Simulation summary

With HSE06@PBE, we obtain for PbGeSi2O8 [P3] a calculated minimum direct band gap of 3.776 eV.
With revPBE, we obtain for NaCl-type SrSe a calculated minimum direct band gap of 2.814 eV. As measured, it has a smallest direct gap of 4.47 eV (NaCl structure, 2 K, at X).
With DFT (r2SCAN), we obtain for GeO2 [I41/amd] a calculated minimum direct band gap of 3.629 eV. In the lab, GeO2 (rutile, P42/mnm) shows a band gap of 4.68 eV (10 K, optical absorption).
With LAK, we obtain for SrPbTi2O6 [P4/mmm] (at 9 GPa) a calculated minimum direct band gap of 2.685 eV.
With r²SCAN0, we obtain for Ba2ZrTiO6 [Fm-3m] (at a pressure of 5 GPa) a calculated minimum direct band gap of 4.959 eV.
With DFT-PBEsol, we obtain for Zn4S3Te [Cm] (under biaxial strain of -2% in the (001) plane) a calculated minimum direct band gap of 0.746 eV.
With DFT (r2SCAN), we obtain for half-Heusler HfNiSn [F-43m] a calculated minimum direct band gap of 1.390 eV.
Calculations on Cd3Zn3S5Se [Cm] (+0.5% biaxial strain in the (001) plane) with PBE0@PBE yield a calculated minimum direct band gap of 3.064 eV.
With PBE+D3, we obtain for a 2D form of Sb2SSeI2 (+3% in-plane biaxial strain) a calculated minimum direct band gap of 1.632 eV.
With GW (G0W0 from PBE), we obtain for ZrPtS4 [P2/m] (under biaxial strain of -3% in the (100) plane) (remark: doubtful: the step to a band edge, which was taken from another method's bands, may not hold here) a calculated minimum direct band gap of 1.329 eV.
With DFT-PBEsol, we obtain for Sr2TiSnO6 [P4/m] (at the lattice parameters of Sr2HfSnO6) a calculated minimum direct band gap of 2.711 eV.
Calculations on GeSi7 [Amm2] (+1% uniaxial deformation along [001]) with hybrid DFT (HSE06) yield a calculated minimum direct band gap of 1.360 eV.
With GW (G0W0 from PBE), we obtain for InGa2P3 [Imm2] a calculated minimum direct band gap of 2.071 eV.
Calculations on ZrTiO4 [Cmmm] (+0.8% biaxial strain in the (100) plane) with LAK yield a calculated minimum direct band gap of 2.783 eV. As measured, unstrained ZrTiO4 (alloy, Pbcn) has a band gap of 3.65 eV (diffuse reflectance at room temperature).
With hybrid DFT (HSE06), we obtain for ScGa2AlO6 [Cm] (at a pressure of 2.5 GPa) a calculated minimum direct band gap of 4.650 eV.
With HSE06@PBE, we obtain for PbSnBr4 [P4/nmm] a calculated minimum direct band gap of 2.486 eV.
Calculations on AlN ([0001]–[1-100] shear strain: +1.5%) with hybrid DFT (HSE06) yield a calculated minimum direct band gap of 5.692 eV. Experiment gives unstrained AlN (2H, P63mc) a band gap of 6.2 eV (300 K).
Calculations on ScAlN2 [R-3m] with DFT-PBE yield a calculated minimum direct band gap of 2.596 eV.
With HSE06@PBE, we obtain for ZnCdAl4Se8 [C2] a calculated minimum direct band gap of 3.050 eV.
Calculations on ScAlO3 [R3c] with hybrid DFT (HSE06) yield a calculated minimum direct band gap of 6.831 eV.
Calculations on cubic perovskite LaScO3 with hybrid DFT (HSE06) yield a calculated minimum direct band gap of 4.175 eV. As measured, LaScO3 (Pnma) has a band gap of 6.0 eV (onset of optical conductivity).
With hybrid DFT (HSE06), we obtain for In5PAs3Sb [Cm] a calculated minimum direct band gap of 0.378 eV.
With HSE03, we obtain for SnSi7 [Pm] (under biaxial strain of +0.75% in the (100) plane) a calculated minimum direct band gap of 0.488 eV.
With B3LYP, we obtain for GaAs a calculated minimum direct band gap of 1.492 eV. Experiment gives it a band gap of 1.42 eV (zincblende, 300 K, spectroscopic ellipsometry).